First-principles data

Within LDA, ScAlN2 (No. 123) is found to have a V/N of 10 Å3/atom.
Within GGA-PBE, Si5Ge3 (P-43m) is found to have a V/N of 22 Å3/atom.
Within PET-OMat-S (machine-learned potential), ZrRuSi2 (Pmc21) is found to have a V/N of 16 Å3/atom.
Within MACE-MPA-0 (machine-learned potential), V2RuCoSi2 (No. 31) is found to have a V/N of 13 Å3/atom.
In3Al3P3Sb2As (No. 157) was studied in r²SCAN, where its V/N equals 26 Å3/atom.
Within PET-OMat-S (machine-learned potential), In3As2Sb (No. 119) is found to have a V/N of 32 Å3/atom.
SiGe3O8 (P-4m2) was studied in GGA-PBE, where its V/N equals 20 Å3/atom.
Within GGA-PBEsol, brookite TiO2 (No. 61) is found to have a V/N of 11 Å3/atom. As measured, it has a volume of 10.72 Å³/atom (diffraction).
GaB3N3As (No. 8) was studied in PET-MAD-S 1.6+D3(BJ) (machine-learned potential), where its V/N equals 12 Å3/atom.
InAl3O6 (R3) was studied in MACE-MPA-0 (machine-learned potential), where its V/N equals 10 Å3/atom.
FeCo2Pd (P4mm) was studied in PET-OMat-S (machine-learned potential), where its V/N equals 12 Å3/atom.
Within rev-vdW-DF2, PbSb2Te4 (No. 166) is found to have a V/N of 33 Å3/atom.